Computed values

O1 Zn1, biaxially strained by +2% in the (0001) plane
functional: GGA-PBEsol
bulk modulus K: 134 GPa
experimental value: unstrained O1 Zn1 (wurtzite, P63mc): bulk modulus 142.4 GPa

Ag
functional: DFT-LDA
bulk modulus K: 137 GPa
experimental value: bulk modulus 103.6 GPa

Ag1 Au1 In1 (F-43m, #216)
functional: PET-MAD-S 1.6 (machine-learned potential)
bulk modulus K: 77 GPa

Ag1 Cu3 I4 (P-43m, #215)
functional: GFN1-xTB (tight binding)
bulk modulus K: 50 GPa

Ag2 Au1 In1 (P-3m1, #164)
functional: PET-OMAD-S (machine-learned potential)
bulk modulus K: 103 GPa

S1 Ti1 (P6₃/mmc, #194)
functional: PET-OMAD-S (machine-learned potential)
bulk modulus K: 138 GPa

C1 N1 Ta1 Ti1 (P4/mmm, #123)
functional: r²SCAN
bulk modulus K: 316 GPa

Al1 In1 N2 (P3m1, #156), biaxially strained by -0.8% in the (0001) plane
functional: GGA-PBEsol
bulk modulus K: 169 GPa

β-Mg₂Si, ε_[001] = +1.5%, uniaxial
functional: GGA-PBEsol
bulk modulus K: 54 GPa
experimental value: unstrained Mg2Si (Fm-3m): bulk modulus 57 GPa

A-La₂O₃, pressure: 4 GPa
functional: PET-OMAD-S (machine-learned potential)
remark: doubtful: it relaxed to a cell whose proportions differ from the given one's by over 8%
bulk modulus K: 174 GPa
experimental value: La2O3 (P-3m1): bulk modulus 102 GPa (powder, high-pressure X-ray diffraction)

B2 CaCd (Pm-3m, #221)
functional: GGA-PBEsol
bulk modulus K: 36 GPa

O3 Si1 Sn1 (R-3, #148)
functional: GGA-PBEsol
bulk modulus K: 49 GPa

Al1 In1 O3 (R3m, #160), biaxially strained by -2.4% in the (0001) plane
functional: GGA-PBEsol
bulk modulus K: 222 GPa

antifluorite Li₂Se, pressure: 6 GPa
functional: GGA-PBEsol
bulk modulus K: 58 GPa

Ge4 Mo1 Nb1 (P4/mmm, #123)
functional: GGA-PBEsol
bulk modulus K: 168 GPa

fluorite-type AuIn₂, pressure: 1 GPa
functional: GGA-PBEsol
bulk modulus K: 77 GPa